1. Ni3ZnSi (Pm-3m): LDA atomic volume 13.6 Å³/atom
2. ordered Ta0.75Nb0.25C (Pmm2, orthorhombic): PET-MAD-S 1.6 (machine-learned potential) atomic volume 11.6 Å³/atom
3. ordered GeSe0.2Te0.8 (I4/mmm, tetragonal): rev-vdW-DF2 atomic volume 26.8 Å³/atom
4. CsW2O6 (Fd-3m), +3% biaxial strain in the (001) plane: PBE atomic volume 16.4 Å³/atom
5. Ag1 La1 (Pm-3m, cubic): LDA atomic volume 25.5 Å³/atom [measured: volume 26.58 Å³/atom (diffraction)]
6. As2 B1 In4 N3 (R3m, rhombohedral): PET-MAD-S 1.6 (machine-learned potential) atomic volume 18.2 Å³/atom
7. Si2 Ti1 W1 (P-6m2, hexagonal): PBE atomic volume 15.0 Å³/atom
8. Si7C3 (R3m), +0.75% biaxial strain in the (0001) plane: GFN1-xTB (tight binding) atomic volume 15.3 Å³/atom
9. ordered In0.5Ga0.5P (P3m1, trigonal): GFN1-xTB (tight binding) atomic volume 24.2 Å³/atom
10. forsterite (Mg2SiO4) (Pnma, orthorhombic), -4.5% [100] uniaxial strain: PET-OMat-S (machine-learned potential) atomic volume 10.4 Å³/atom [measured: unstrained Mg2SiO4 (Pnma): volume 10.34 Å³/atom (diffraction)]
11. Br3 Cs1 Pb1 (Amm2, orthorhombic), +2.4% [010] uniaxial strain: PBEsol atomic volume 39.9 Å³/atom [measured: unstrained Br3 Cs1 Pb1 (Pnma): volume 39.83 Å³/atom (diffraction)]
12. α-Zr (P63/mmc, hexagonal): r2SCAN atomic volume 23.5 Å³/atom [measured: volume 23.28 Å³/atom (diffraction)]